Q: What does SCAN give for CuCr2S4 (C2/m, no. 12) (remark: not the ground state)?
A: The net magnetic moment is 0.38 μB per atom.
In experiments on CuCr2S4 (normal spinel, Fd-3m), the saturation moment per atom is 0.654 μB.

Q: What does r2SCAN+rVV10 give for TaTe2 (R3m, no. 160) (at p = 6 GPa)?
A: The calculated band gap is 0.00 eV.
Experiment gives TaTe2 (C2/m) at ambient pressure a band gap of 0 eV (metallic, no gap).

Task: estimate the DFT (PBEsol) result for YbHg2P2 (P-3m1) (remark: doubtful: the average over energy may be far from the value at the Fermi level itself, and can even change the other way).
Answer: density of states within about 0.2 eV of the Fermi level 0.520 states/eV per atom

Q: What does DFT (r2SCAN) give for NbWRuCu5 (Pmm2) (on the lattice of NbWRuCo5)?
A: The mean distance to the nearest neighbour is 2.534 Å and the mean distance from the Cu site to its 12 nearest neighbours is 2.568 Å.

Q: What does DFT (r2SCAN) give for CrPt4Cu3 (I4/mmm)?
A: The calculated band gap is 0.00 eV.

Q: What does hybrid DFT (HSE06) give for Ag2GeS3 (Cmc2_1, no. 36) (ε_biax = +2.4% in the (100) plane)?
A: The lattice constant a is 11.62 Å, the lattice constant b is 7.226 Å, the lattice constant c is 6.594 Å, the density is 4.611 g/cm³, the mean distance to the nearest neighbour is 2.321 Å and the shortest distance from Ge to its first shell of neighbours is 2.174 Å.
Measurements on Ag2GeS3 (Cmc21) find a = 11.791, b = 7.079, c = 6.344 Å (diffraction, on the paper's own axes). Measurements on unstrained Ag2GeS3 (orthorhombic, Cmc21) find a density of 4.828 g/cm³ (calculated from lattice parameters, X-ray).

Q: What does PET-MAD-S 1.6 (machine-learned potential) give for Tl2Cu2ZrSe4 (C2/m, no. 12) (ε_biax = +0.5% in the (001) plane)?
A: The volume is 23.8 Å³ per atom.

Task: estimate the hybrid DFT (HSE06) result for Pb2HgO2Cl2 (C2/m, no. 12).
Answer: onset of strong absorption (10 per μm) 4.071 eV, reflectance at 589 nm 15.21 %, refractive index at 589 nm 2.279, extinction coefficient at 589 nm 0.000, refractive index at 193 nm 2.223 and extinction coefficient at 193 nm 1.268